Mg2TiRh3 [P-3m1] by r²SCAN -> calculated density 7.71 g/cm³, formation energy with respect to competing phases 24 meV atom⁻¹, atomization energy per atom 4.80 eV atom⁻¹, DOS at EF 0.34 per eV per atom
ErFeIr [Imma, no. 74] by r²SCAN -> volume 17 Å³/atom
NaPt4Si4 [I422, no. 97] by r²SCAN -> net magnetic moment μ 0.0 μB per atom
Y3Ni19B10 [C2/m, no. 12], interstitial O (O_i) by r²SCAN -> single-atom oxygen binding energy in the host 1.80 eV, change in cell volume induced by one extra oxygen atom 6.7 Å^3, net cell magnetic moment change ΔM for one added O atom 0.00 μB
Zr11Os4 [Fm-3m, no. 225], (111) face by r²SCAN -> γ_surf 1.9 J/m²
Mn11Pd21 [P4/mmm, no. 123] by r²SCAN -> ΔEf -0.4 eV atom⁻¹
MoPt2-type VPt2 by r²SCAN -> net magnetic moment μ 0.0 μB per atom
AgTa2F12 [P-1, no. 2] by r2SCAN+D4 -> ΔEf -3.1 eV atom⁻¹
Ag8CdAl2 [C2/m, no. 12], (51-1) face by r²SCAN (remark: on (51−1), nearest to Al) -> dissociative adsorption barrier of gas-phase H2O (r2SCAN) 0.39 eV, r²SCAN barrier height ΔE‡ for dissociating adsorbed H2O 0.74 eV, r2SCAN saddle-point energy for H2O dissociation 0.39 eV
V16Se15I [Cm, no. 8] by r²SCAN -> computed band gap 0.0 eV
Mg3N2 [Ia-3, no. 206] by r²SCAN -> calculated density 2.75 g/cm³, formation energy with respect to competing phases -374 meV atom⁻¹, atomization energy per atom 3.88 eV atom⁻¹ [experimental value: density 2.712 g/cm³ (Mn2O3 type), cohesive energy 442.96 kcal/mol (enthalpy of atomisation at 298.15 K)]
Sr3Bi2O [Pbam, no. 55], (120) face by r²SCAN -> γ_surf 0.5 J/m²
Sc4As3Se [R-3m], (01-18) surface by r²SCAN -> E_vac − EF 3.7 eV
Ag2GaAlTe4 [I-4] by r²SCAN -> computed band gap 1.2 eV
Cr3Si4 [I4/mmm, no. 139], dilute Co dopant by r²SCAN -> solution energy of Co 0.20 eV, solution energy of Co at the solubility limit 0.87 eV, change in supercell volume due to one Co atom 0.4 Å^3
beta-BaCu2S2 by HSE -> computed Eg (direct) 1.42 eV [experimental value: BaCu2S2 (α, Pnma): band gap 2.3 eV]
ZrMnFe [Amm2, no. 38] by GGA-PBEsol -> modulus of rigidity 66 GPa, Young modulus 177 GPa
Ca3SnSe4 [R-3m, no. 166] by r2SCAN+rVV10 -> ionisation energy of a hydrogen-like donor 11.2 meV, donor Bohr radius 27.4 angstrom, ε_static (point-charge screening) 23.5
Ca12Bi8Ge11SiO48 [I-4, no. 82] by r2SCANh -> computed Eg (direct) 4.08 eV, computed energy gap including spin-orbit interaction 3.59 eV, calculated density 5.76 g/cm³, formation energy with respect to competing phases 44 meV atom⁻¹
Zr6PtSn [Pm-3, no. 200] by r²SCAN -> calculated density 8.47 g/cm³, formation energy with respect to competing phases 22 meV atom⁻¹, atomization energy per atom 5.89 eV atom⁻¹, DOS at EF 1.08 per eV per atom
CdZr(AsO4)2 [C2/m, no. 12], (10-1) face, against: Si by band alignment (HSE06, as a correction to r2SCAN+rVV10) (remark: about 1.4 eV less on a face of like energy) -> energy barrier for hole transfer from silicon at the most stable face with the HSE06 hybrid functional 3.04 eV
Th5Tc3 [P63/mcm, no. 193], (11-22) face by r2SCAN+rVV10 -> γ_surf 1.4 J/m²
Ga2Ge2O7 [C2/c, no. 15] by HSE -> net magnetic moment μ 0.0 μB per atom
Tc5Si3 [I4/mcm, no. 140], (321) face by GGA-PBEsol -> E_vac − EF 4.7 eV
Lu2Si2O7 [P43212, no. 96] by r²SCAN -> volume 12 Å³/atom [experimental value: volume 11.70 Å³/atom (293 K, diffraction)]
Bi8Rh8O27 [R3m, no. 160] by r²SCAN -> volume 12 Å³/atom
Mg3Hg12NiSe16 [Fmm2, no. 42] by r2SCAN+rVV10 -> calculated density 7.11 g/cm³, formation energy with respect to competing phases 52 meV atom⁻¹, atomization energy per atom 2.39 eV atom⁻¹
CdPuO4 [C2/m, no. 12] by r²SCAN -> computed band gap 0.3 eV
Mg2CdS3 [Fdd2, no. 43], neutral S-site vacancy (VS), S-rich chemical potentials by r²SCAN -> formation energy 3.5 eV
Li5Mn6O12 [P1] by r2SCAN+U -> maximum on-site magnetic moment 3.30 μB, magnetization 0.00 T, E(lowest non-FM order) − E(FM) -42 meV per magnetic atom
Sc3S2 [R-3m, no. 166] by r2SCAN+rVV10 -> degree of elongation of the equilibrium particle shape 1.18, degree of flatness of the equilibrium particle shape 1, percentage area of the main crystallographic form in the equilibrium habit 98 %, ⟨γ⟩_Wulff 0.903 J/m², formation energy of a 5 nm nanoparticle -1.560 eV atom⁻¹, sphericity Ψ of the equilibrium particle shape 0.81
La2W3O12 [Pbcn, no. 60] by HSE -> computed Eg (direct) 6.31 eV, computed energy gap including spin-orbit interaction 6.25 eV, calculated density 4.15 g/cm³, formation energy with respect to competing phases -29 meV atom⁻¹ [experimental value: La2W3O12 (C2/c): density 6570 kg/m³]